Calculated properties

GaYPSb in #25
functional: PET-OMAD-S (machine-learned potential)
volume: 28.9 Å³ per atom

SnSiGe$_2$ in #8, (001) biaxial strain, ε = +1%
functional: PET-OMat-S (machine-learned potential)
volume: 26.0 Å³ per atom

tetragonal BaTiO3 in P4mm
functional: PBEsol
volume: 12.8 Å³ per atom
experiment: volume 12.81 Å³/atom (298 K, diffraction)

Nd2CuO4 in I4/mmm
functional: MACE-MPA-0 (machine-learned potential)
volume: 13.9 Å³ per atom
experiment: volume 13.53 Å³/atom (diffraction)

Mn$_2$ZnSe$_4$ in #227, uniaxially strained by +1.5% along [001]
functional: PBEsol
volume: 20.5 Å³ per atom

Au2Pb in Fd-3m
functional: PBEsol
volume: 21.0 Å³ per atom
experiment: volume 20.75 Å³/atom (diffraction)

CoRuSi$_4$ in #166, at p = 16 GPa
functional: PBEsol
volume: 12.7 Å³ per atom

NiK$_2$O$_2$ in #139, (001) biaxial strain, ε = -3%
functional: PET-OMat-S (machine-learned potential)
volume: 19.7 Å³ per atom
experiment: unstrained NiK2O2 (I4/mmm): volume 20.06 Å³/atom (diffraction)

CoSc$_3$Ge$_3$ in #62
functional: PBE
volume: 17.6 Å³ per atom

Hg2SeTe in P3m1
functional: RPBE
volume: 35.5 Å³ per atom

β-gallium nitride, uniaxially strained by +1% along [111]
functional: MACE-MPA-0 (machine-learned potential)
volume: 11.8 Å³ per atom
experiment: unstrained GaN (P63mc): volume 11.52 Å³/atom (diffraction)

InYN$_2$ in #164, at p = 6 GPa
functional: PBEsol
volume: 13.0 Å³ per atom

Ta$_2$NbTi$_2$C$_5$ in #160, uniaxially strained by -2% along [1$\bar{1}$00]
functional: PBEsol
volume: 10.5 Å³ per atom

β-Y2Si2O7 in C2/m
functional: PET-OMat-S (machine-learned potential)
volume: 13.3 Å³ per atom
experiment: volume 12.91 Å³/atom (100 K, diffraction)

zirconium trisulfide in #11, (001) biaxial strain, ε = -1%
functional: LDA
volume: 19.3 Å³ per atom

cubic Laves phase Al$_2$Sc, uniaxially strained by -1.5% along [111]
functional: PBEsol
volume: 17.6 Å³ per atom

Ga$_8$Fe$_4$Nd in #139
functional: PBE
volume: 15.1 Å³ per atom

InLuLi$_2$O$_4$ in #119
functional: r²SCAN
volume: 11.3 Å³ per atom

tetragonal germanium disulfide in #122
functional: LDA
volume: 22.0 Å³ per atom
experiment: volume 22.88 Å³/atom (diffraction)

Pd$_3$Li$_2$SO$_8$ in #166
functional: MACE-MPA-0 (machine-learned potential)
volume: 11.6 Å³ per atom

GeSiO$_4$ in #82, uniaxially strained by -2% along [100]
functional: PBE
volume: 15.6 Å³ per atom

Zr$_2$Hf$_2$C$_3$N in #166, (0001) biaxial strain, ε = -1.2%
functional: PET-OMat-S (machine-learned potential)
volume: 12.4 Å³ per atom

GeBi$_2$Sb$_2$Te$_7$ in #156
functional: rev-vdW-DF2
volume: 32.5 Å³ per atom

In$_3$PBi$_2$ in #156
functional: PBE
volume: 35.8 Å³ per atom

Hf3SiO8 in P2/m
functional: PBE
volume: 11.6 Å³ per atom

Na$_3$PS$_2$Se$_2$ in #42
functional: r²SCAN
volume: 23.0 Å³ per atom

Cu$_2$AuGd$_3$ in #227
functional: PBE+U
volume: 22.4 Å³ per atom

MoRe$_3$O$_{12}$ in #65
functional: PBE
volume: 13.6 Å³ per atom

Zn$_4$SSe$_2$Te in #6
functional: Stillinger-Weber (force field)
volume: 23.5 Å³ per atom

ZnPbCs$_2$Br$_6$ in #123, at p = 1.5 GPa
functional: PET-OMat-S (machine-learned potential)
volume: 35.3 Å³ per atom

LiPd$_3$ in #221
functional: PET-OMAD-S (machine-learned potential)
volume: 13.9 Å³ per atom

tetragonal WMoCuAl<sub>5</sub> in P4/mmm, no. 123, ε<sub>biax</sub> = +1.6% in the (001) plane
functional: LDA
volume: 14.4 Å³ per atom